Computed values

Formula; Space group; Case; Method; Remark; Average volume per atom [Å³ per atom]; lab value
Nb2Cu2O7; #12; -; r2SCAN; -; 13.5; -
C5H5NSe3; P-1; -; r2SCAN+D3(BJ); -; 13.4; -
Pt4ZrS7Se3; #156; -; rev-vdW-DF2; -; 19.6; -
B19 PtTi; -; -; MEAM (force field); -; 15.8; PtTi (Pm-3m): volume = 16.26 Å³/atom (diffraction)
MnAl; #123; +1.2% biaxial strain in the (001) plane; PET-OMat-S (machine-learned potential); "not the ground state; doubtful: it relaxed to a cell whose proportions differ from the given one's by over 8%"; 13.4; -
MgC2; P42/mnm; -; LDA; -; 12.2; -
NiPt2; #71; spins alternating (001) planes; r2SCAN; -; 14.0; -
TiHf2Se6; #12; -0.5% uniaxial strain along [010]; rev-vdW-DF2; -; 23.7; -